Calculations on the (112̄0) facet of MgCdTe₂ in P3m1, no. 156 (slab thickness = 4.6 Å) with HSE06@PBE yield a calculated minimum direct band gap of 3.249 eV.

With PBE, we obtain for LaSbRu2O6 in R3 a lattice parameter a of 5.730 Å and a unit-cell edge length c of 13.15 Å.

Calculations on the (0001) surface of Lu in P63/mmc (5.5 Å film) with r²SCAN yield an average DOS within approximately ±0.2 eV of the Fermi level of 2.435 states/eV per atom.

With PBEsol+D3, we obtain for Cu₃Sn in P6₃/mmc, no. 194 an average DOS within approximately ±0.2 eV of the Fermi level of 0.267 states/eV per atom.

Calculations on the (110) facet of chalcopyrite GaAlP₂ (slab thickness = 5.8 Å) with PBE (remark: doubtful: it includes the strain energy of another functional's geometry) yield a surface energy σ of 0.9 J/m^2.

Calculations on the (112̄0) facet of CdZnTe₂ in P3m1, no. 156 (slab thickness = 4.4 Å) with PBEsol yield an electron affinity χ of 3.1 eV.

Calculations on AlGa₃As₃Sb in Pmm2, no. 25 with PBEsol (remark: doubtful) yield an electron effective mass m* of 0.04 m₀.

With PET-OMat-S+D3(BJ) (machine-learned potential), we obtain for Ga₈Te₄Se₃S in P3m1, no. 156 a max. Γ phonon freq. (computed cell) of 291.2 cm-1.

With PBE, we obtain for K₂NaCl₃ in P3̄m1, no. 164 an E_form of -1.9 eV per atom.

Calculations on a neutral missing silicon atom (v_Si) (next to 2 Ge, 3 Si and 5 Ti) in Ti₂GeSi₃ in C2, no. 5 (36-atom supercell) with PBEsol yield an average outward displacement of the defect's nearest neighbors of -0.030 Å and a greatest distance moved by any host atom of 0.113 Å.

With LDA, we obtain for the (112̄0) facet of MoN (molybdenum mononitride) in P6₃/mmc, no. 194 (slab thickness = 5.6 Å) a surface energy σ of 2.8 J/m^2.

With LDA, we obtain for MgZnSi₂O₆ in Cm, no. 8 (remark: doubtful: it includes the strain energy of another functional's geometry) an E_mix (ref. MgSiO₃ and ZnSiO₃, both C2/m) of 19.34 meV atom⁻¹.

Calculations on a nanosheet of BiSb₃Se₂Te₄ in Cm, no. 8 (thickness of 2 layers) with HSE06@PBE yield a calculated minimum direct band gap of 0.697 eV.

Calculations on Mg₃HgGe₂Se₈ in C2, no. 5 with WC yield a calculated band gap of 0.9 eV.

Calculations on AgHf₂Sb₃ in P4̄m2, no. 115 with PBE (remark: doubtful: the average over energy may be far from the value at the Fermi level itself, and can even change the other way) yield an average DOS within approximately ±0.4 eV of the Fermi level of 0.461 states/eV per atom.

Calculations on a neutral missing selenium atom (v_Se) (site 4 of 4) in TaNbW₂Se₈ in Pmm2, no. 25 (24-atom supercell) with LDA (remark: doubtful) yield an average DOS within approximately ±0.4 eV of the Fermi level of 0.454 states/eV per atom.

With GFN1-xTB (tight binding), we obtain for HfGeSi4N8 in Pm a VRH shear modulus G of 41.26 GPa, an isotropic Young's modulus in the Voigt–Reuss–Hill (VRH) scheme of 111.6 GPa, a max. Γ phonon freq. (computed cell) of 983.4 cm-1, a Poisson's ratio (Hill) of 0.352, a longitudinal sound speed in the polycrystalline material of 6.251 km/s and a transverse sound velocity v_t of the polycrystalline aggregate of 2.985 km/s.

Calculations on pyrite-type platinum diantimonide in Pa3̄, no. 205 with PBE yield a lattice parameter a of 6.551 Å, a ρ of 10.36 g/cm³, a mean nearest-neighbour (NN) spacing of 2.716 Å and a minimum distance between any two atoms of 2.716 Å. In the lab, it shows a = 6.44 Å and a density of 10.97 g/cm³ (geversite, X-ray density).

Calculations on Ca₂AsH in P4/mmm, no. 123 with PBEsol yield a volume per atom of 21 A^3/atom.

Calculations on the (111) facet of Mo (molybdenum) in Im3̄m, no. 229 (slab thickness = 5.4 Å) with PBEsol yield an average DOS within approximately ±0.2 eV of the Fermi level of 1.265 states/eV per atom.

With SevenNet-0 (machine-learned potential), we obtain for InGa₃O₆ in Cm, no. 8 a volume per atom of 12 A^3/atom.

With r²SCAN+D3(BJ)-ATM, we obtain for the (112̄0) facet of CsKPtCl₃Br₃ in R3m, no. 160 (slab thickness = 15.0 Å) an electron affinity χ of 5.0 eV.

With PBE, we obtain for arsenic at the sulfur position (As_S) (site 2 of 2) in Cd₃SSeTe in P3m1, no. 156 (1/6 substitution) a substitution energy of 1.7 eV.

Calculations on ZnCd₂S₃ in Cmc2₁, no. 36 with PBE yield an average electronic part of the relative permittivity of 6.045 and a long-wavelength index of refraction (isotropic average) of 2.459.